Simulation summary

With GGA-PBE, we obtain for Cr3Pd5Cu4 in Pmmn a largest local magnetic moment (spin contribution) of 3.270 μ_B. With GGA-PBE, we obtain for Sr2NiMoO6 in I4/m (remark: not the ground state) a largest local magnetic moment (spin contribution) of 1.563 μ_B. When it is measured, the ordered moment is 1.88 μB (for Ni, 20 K, neutron powder diffraction). With PBE+U, we obtain for K2Fe2Ge2O7 in Cm a largest local magnetic moment (spin contribution) of 3.750 μ_B. With PBE+U, we obtain for Ca7Co2VO12 in R32 a largest local magnetic moment (spin contribution) of 1.050 μ_B.